DFT results

Compound & Symmetry & System & Method & Remark & Result & experimental value \\
\hline
InGaSSe & - & free-standing 2D crystal, +4.8% in-plane uniaxial strain perpendicular to the shortest lattice vector, other dimensions fixed & HSE06@PBE & doubtful & electron affinity 4.8 eV & - \\
monoclinic GeSi₂O₆ & C2, No. 5 & -2.4% uniaxial deformation along [001] & HSE06@PBE & - & calculated minimum direct energy gap 6.702 eV & - \\
orthorhombic Ga₃AlN₂Sb₂ & Pmm2, No. 25 & - & PET-OMAD-S (machine-learned potential) & - & V/N 18 Å3/atom & - \\
MoSe₂ (molybdenum diselenide) & - & free-standing 2D crystal, +2.4% in-plane uniaxial strain perpendicular to the shortest lattice vector, other dimensions fixed & rSCAN & - & electron affinity 4.3 eV & - \\
tetragonal TaSbV₂O₁₀ & P4, No. 75 & -1.6% (001) biaxial strain & PET-OMat-S+D3(BJ) (machine-learned potential) & - & strain energy Es 3.023 meV/atom; mean biaxial stress (tension positive) -2.402 GPa & - \\
cotunnite-type calcium hydride & - & - & DFT-PBE & - & lowest ω_opt(Γ) (< 0 if imaginary) 118.3 cm⁻¹; mean high-frequency relative permittivity 4.452; long-wavelength index of refraction (isotropic average) 2.110 & - \\
trigonal HgZn₂SeTe₂ & P3m1, No. 156 & +3% (10-10) biaxial strain & DFT-r2SCAN & - & c-axis length 10.91 Å; density 6.181 g/cc; average distance from each atom to its closest neighbor 2.607 Å; shortest Hg–neighbor distance in the first coordination shell 2.707 Å; longest center-to-vertex distance in the Hg coordination polyhedron 2.865 Å; ε⊥ (normal to the (10-10) plane) -2.467 % & - \\
AuGaAl & F-43m & - & DFT-PBE & - & lowest ω_opt(Γ) (< 0 if imaginary) 149.9 cm⁻¹ & - \\
stishovite (silica) & - & - & WC & doubtful: it includes the strain energy of another functional's geometry & relative total energy (P3221 phase taken as zero) 79.73 meV/atom & - \\
cubic NbW₂Al & Fm-3m, No. 225 & - & DFT-PBE & - & DOS near EF (about ±0.2 eV) 0.923 states/eV per atom; average vF 4.373 10⁵ m/s; Voigt–Reuss–Hill shear modulus 45.13 GPa; Young's modulus (Voigt–Reuss–Hill average) 126.4 GPa; c11 222.3 GPa; c12 206.2 GPa & - \\
orthorhombic RuTaO₄ & Cmmm, No. 65 & - & SevenNet-0 (machine-learned potential) & - & Voigt–Reuss–Hill shear modulus 65.59 GPa; Young's modulus (Voigt–Reuss–Hill average) 180.2 GPa & - \\
orthorhombic AuSn₂Sb₂ & Aea2, No. 41 & - & DFT-PBEsol & - & cell parameter a 6.567 Å; cell length b 12.06 Å; c-axis length 6.408 Å; density 8.869 g/cc; average distance from each atom to its closest neighbor 2.878 Å & - \\
rhombohedral Sb₂SeTe₂ & R3m, No. 160 & - & r2SCAN+D3(BJ) & - & calculated band gap 0.5 eV & Sb2SeTe2 (alloy, R-3m): band gap 0.42 eV (98 K, FTIR) \\
orthorhombic ScTiN₂ & Pmmn, No. 59 & keeping the ScInN₂ lattice & RPBE & - & DOS near EF (about ±0.2 eV) 0.422 states/eV per atom & - \\
W3Ge2Si4 & I4/mmm & +0.75% biaxial strain in the (001) plane & PET-OMAD-S (machine-learned potential) & - & strain energy Es 2.156 meV/atom; mean biaxial stress (tension positive) 3.276 GPa & - \\
rock-salt HfN & Fm-3m & at 10 GPa & DFT-r2SCAN & - & V/N 11 Å3/atom & HfN (Fm-3m) at ambient pressure: volume 11.53 Å³/atom (diffraction) \\
GeSiP2O & Cc & - & DFT-PBEsol & - & electron effective mass 0.39 m0 & - \\
dhcp palladium & P6₃/mmc, No. 194 & - & DFT-r2SCAN & - & c13 143.0 GPa; c33 265.9 GPa; c44 29.71 GPa; ν (Hill average) 0.435; longitudinal acoustic velocity (polycrystalline average) 4.315 km/s; polycrystalline transverse sound velocity 1.468 km/s & Pd (Fm-3m): longitudinal speed of sound 4372 m/s (polycrystal, 293 K), transverse speed of sound 1932 m/s, or 1.932 km/s (polycrystal, 293 K); Pd (fcc, Fm-3m): Poisson's ratio 0.39 \\
hexagonal V₄P₂O & P-6m2, No. 187 & - & DFT-PBE & doubtful: it includes the strain energy of another functional's geometry & formation energy from the elements -0.8 eV atom⁻¹ & - \\
tetragonal TiO₂ (titanium dioxide) & P4₂/nmc, No. 137 & under an applied pressure of 7.5 GPa & CHGNet 0.3.0 (machine-learned potential) & - & enthalpy relative to the P21/c phase 60.40 meV/atom & - \\
Al2PSb & R3m & -0.5% biaxial strain in the (0001) plane & DFT-PBE & - & calculated band gap 0.4 eV & - \\
tetragonal CuO (cupric oxide) & P4₂/mmc, No. 131 & under an applied pressure of 2 GPa & PET-MAD-S 1.6 (machine-learned potential) & - & V/N 11 Å3/atom & CuO (C2/c) at ambient pressure: volume 10.11 Å³/atom (diffraction) \\
CdZnSeTe & P3m1 & - & PBE0 & - & calculated band gap 1.2 eV & - \\
PbSeO3 & - & sheet, +1.5% biaxial strain in its plane & DFT-PBEsol & - & average distance from each atom to its closest neighbor 1.832 Å; thickness excluding van der Waals radii 2.510 Å; shortest Se–neighbor distance in the first coordination shell 1.678 Å; longest center-to-vertex distance in the Se coordination polyhedron 1.746 Å & - \\